## lithium niobite (LiNbO2), +3% biaxial strain in the (0001) plane, other dimensions held
PBEsol results
remark: without LO-TO splitting
highest-frequency Γ mode without LO–TO splitting: 661 cm⁻¹

## VNbCSi [R3m, No. 160], on the lattice of TaNbCSi
PBE results
density of states within about 0.2 eV of the Fermi energy: 0.894 states/eV per atom
average Fermi velocity: 3.386 10⁵ m/s

## Fe2Mo [P63/mmc, No. 194]
EAM (force field) results
V/N: 13.1 Å^3/atom

## 1T-tantalum disulfide, +1% uniaxial strain along [1-100]
r2SCAN+rVV10 results
minimum optical phonon frequency ω_min at the Γ point (imaginary modes negative): 220.8 cm⁻¹

## α-germanium nitride, +2% biaxial strain in the (0001) plane
r2SCAN results
computed band gap: 2.21 eV

## Fe2CoNi [Pmmm, No. 47]
PBEsol results
calculated density: 8.818 g/cm3
average nearest-neighbor distance: 2.472 Å
a: 2.490 Å
lattice parameter b: 3.469 Å
c-axis lattice parameter: 5.000 Å
Ni-site bond length averaged over the 12 nearest neighbours: 2.483 Å

## Sc2In2GaN5 [R3m], +0.75% biaxial strain in the (0001) plane
BLYP results
V/N: 12.5 Å^3/atom

## VHfTaC3 [P3m1], +0.5% biaxial strain in the (0001) plane
PBE results
density of states within about 0.4 eV of the Fermi energy: 0.337 states/eV per atom
strain energy: 0.924 meV/atom
⟨σ_∥⟩ (tension positive): 2.857 GPa

## Ta2VC3 [C2/m, No. 12], Immm order
PBEsol results
density of states within about 0.4 eV of the Fermi energy: 0.446 states/eV per atom

## Ru4Pb3Si [R3, No. 146]
PBE results
remark: without LO-TO splitting
highest-frequency Γ mode without LO–TO splitting: 371 cm⁻¹

## Na2MnZnSb2 [P-4m2, No. 115]
PBE results
formation energy per atom: -0.28 eV atom⁻¹

## Ta2MoGa [Fm-3m, No. 225]
PBEsol results
V/N: 16.3 Å^3/atom

## MoAg [Cmmm, No. 65], +3% uniaxial strain along [100]
revTPSS results
computed band gap: 0.00 eV

## TiSiC2 [R3m, No. 160]
PET-MAD-S 1.6+D3(BJ) (machine-learned potential) results
remark: without LO-TO splitting
highest-frequency Γ mode without LO–TO splitting: 799 cm⁻¹

## Zr2Br3Cl5 [P1]
PET-MAD-S 1.6+D3(BJ) (machine-learned potential) results
V/N: 29.4 Å^3/atom

## CrNbCN [R3m, No. 160]
PBE results
a: 3.089 Å
c-axis lattice parameter: 14.60 Å
calculated density: 7.058 g/cm3
average nearest-neighbor distance: 2.102 Å

## GaIn3O6 [Pm], +3% uniaxial strain along [100]
HSE06@PBE results
computed lowest direct bandgap: 2.518 eV

## Mg8S7Se [P3m1], +0.5% uniaxial strain along [0001]
HSE06@PBE results
computed band gap: 3.69 eV

## Cd3SnTe4 [P4/mmm]
PET-OMAD-S (machine-learned potential) results
minimum optical phonon frequency ω_min at the Γ point (imaginary modes negative): 18.76 cm⁻¹

## In3GaS4 [P3m1]
PBE+D3(BJ) results
calculated density: 4.510 g/cm3
average nearest-neighbor distance: 2.488 Å
a: 3.798 Å
c-axis lattice parameter: 15.99 Å
S-site bond length averaged over the 3 nearest neighbours: 2.488 Å

## zinc germanium arsenide (ZnGeAs2) [R3m, No. 160]
PET-OMAD-S (machine-learned potential) results
formation energy per atom: -0.08 eV atom⁻¹
observed: ZnGeAs2 (I-42d): formation enthalpy = -73.2 kJ/mol

## bcc tantalum
SCAN results
bulk modulus K: 210 GPa
observed: bulk modulus = 196.3 GPa

## Si2GeO6 [C222, No. 21], +2.4% biaxial strain in the (100) plane
HSE06@PBE results
computed band gap: 6.07 eV

## LiBiTi2O6 [R3, No. 146], -1.5% biaxial strain in the (0001) plane
PBEsol results
ε_⊥ (normal to the (0001) plane): 0.961 %

## CuAu-ordered GaAlN2, -3% uniaxial strain along [001]
PET-OMat-S (machine-learned potential) results
remark: without LO-TO splitting
highest-frequency Γ mode without LO–TO splitting: 672 cm⁻¹

## BST50 (BaSrTi2O6) [Fm-3m, No. 225], -4.5% uniaxial strain along [111]
PBEsol results
V/N: 12.0 Å^3/atom

## InSi2TaO8 [I-4m2]
SevenNet-0 (machine-learned potential) results
remark: without LO-TO splitting
highest-frequency Γ mode without LO–TO splitting: 979 cm⁻¹

## AgCuS [Cmcm], +2.4% uniaxial strain along [100]
HSEsol results
computed lowest direct bandgap: 1.362 eV
observed: unstrained AgCuS (room-temperature orthorhombic (beta), Cmc21): band gap = 0.9 eV (optical diffuse reflectance)

## C11b FeAl2
PBEsol results
G_H: 116.0 GPa
Young's modulus (Voigt–Reuss–Hill average): 279.1 GPa
C11: 279.5 GPa
C12: 96.19 GPa
C13: 111.1 GPa
C33: 217.9 GPa

## Sc2ZnPb [P4/mmm, No. 123]
PBE results
formation energy per atom: -0.34 eV atom⁻¹

## SnGeS3Se [P1, No. 1], -1.5% biaxial strain in the (001) plane
SevenNet-l3i5 (machine-learned potential) results
strain energy: 0.506 meV/atom
⟨σ_∥⟩ (tension positive): -0.188 GPa

## Ag2Ni3Sn2 [C2/m, No. 12], -1.5% uniaxial strain along [010]
PET-OMat-S (machine-learned potential) results
V/N: 17.4 Å^3/atom